First-principles data

MACE-MPA-0+D3(BJ) (machine-learned potential) run on rhombohedral ScSbSe2Te in R3m, rhombohedral, 2D sheet, 1-layer-thick film finished: formation energy = -0.84 eV/atom
PBE run on monoclinic SnGe3Si8 in Cm, monoclinic finished: formation energy = 0.06 eV/atom
vdW-DF-cx run on L12 Pt3Fe in Pm-3m, cubic (remark: not the ground state; doubtful: it includes the strain energy of another functional's geometry) finished: formation energy = -0.18 eV/atom [observed: formation enthalpy = -82.6 kJ/mol (give or take 0.024)]
PET-OMat-S+D3(BJ) (machine-learned potential) run on 3R-MoSe2 in R3m, rhombohedral, 2D sheet, 1-layer-thick film finished: formation energy = -0.58 eV/atom
SevenNet-0+D3(BJ) (machine-learned potential) run on Ti2SnSi3O12 in P1 finished: formation energy = -2.65 eV/atom
r²SCAN+D3(BJ)-ATM run on monoclinic W2MoN3 in Cm, monoclinic (remark: doubtful: it includes the strain energy of another functional's geometry) finished: formation energy = -0.29 eV/atom
PBE+D3(BJ) run on orthorhombic ordered Mg0.4Zn0.6Te in Imm2, orthorhombic (remark: doubtful: it includes the strain energy of another functional's geometry) finished: formation energy = -0.60 eV/atom
PBE+D3 run on Au6Ag in C2/m (remark: doubtful: it includes the strain energy of another functional's geometry) finished: formation energy = -0.02 eV/atom
PET-OMat-S+D3(BJ) (machine-learned potential) run on Cd2Al3GaSe8 in C2 finished: formation energy = -0.73 eV/atom
PBE+D3(BJ) run on monoclinic ordered In0.25Ga0.75Se0.5S0.5 in Pm, monoclinic finished: formation energy = -0.61 eV/atom
PBE+D3(BJ) run on tetragonal ordered In0.625Ga0.375N in P-4, tetragonal (remark: doubtful: it includes the strain energy of another functional's geometry) finished: formation energy = -0.14 eV/atom
LDA run on trigonal VBGe2 in P3m1, trigonal (remark: doubtful: it includes the strain energy of another functional's geometry) finished: formation energy = 0.35 eV/atom
r2SCAN run on monoclinic GeCSi6 in Cm, monoclinic finished: formation energy = 0.18 eV/atom
PET-OMAD-S (machine-learned potential) run on monoclinic ordered Hf0.5Zr0.5SeTe in P2/m, monoclinic (remark: doubtful: it includes the strain energy of another functional's geometry) finished: formation energy = -1.08 eV/atom
PW91 run on orthorhombic La3Sn7 in Cmmm, orthorhombic (remark: doubtful: it includes the strain energy of another functional's geometry) finished: formation energy = -0.57 eV/atom
PET-OMat-S (machine-learned potential) run on ScInN2 in R-3m finished: formation energy = -0.82 eV/atom
PBE+D3(BJ) run on orthorhombic ordered BiSBr0.5Cl0.5 in Pmn21, orthorhombic finished: formation energy = -0.76 eV/atom
PET-OMat-S (machine-learned potential) run on rhombohedral ordered Hf0.5Zr0.5C in R-3m, rhombohedral finished: formation energy = -0.96 eV/atom
PET-OMat-S (machine-learned potential) run on monoclinic Sc2InGaAl2N6 in C2, monoclinic finished: formation energy = -0.93 eV/atom
PET-OMat-S (machine-learned potential) run on trigonal HfSeTe in P3m1, trigonal (remark: doubtful: it includes the strain energy of another functional's geometry) finished: formation energy = -1.06 eV/atom
PBE+D3(BJ) run on triclinic SbAsP2 in P1, triclinic finished: formation energy = 0.09 eV/atom
vdW-DF-cx run on MoSTe in P-3m1, sheet, 1 layer (remark: doubtful: it includes the strain energy of another functional's geometry) finished: formation energy = -0.50 eV/atom
LDA run on skippenite (Bi2Se2Te) in R-3m finished: formation energy = -0.28 eV/atom [observed: formation enthalpy = -128 kJ/mol]
PBEsol run on monoclinic ordered Zr0.5Ti0.5O2 in C2/m, monoclinic (remark: doubtful: it includes the strain energy of another functional's geometry) finished: formation energy = -3.31 eV/atom [observed: ZrTiO4 (Pbcn): formation enthalpy = -2024.1 kJ/mol (298 K)]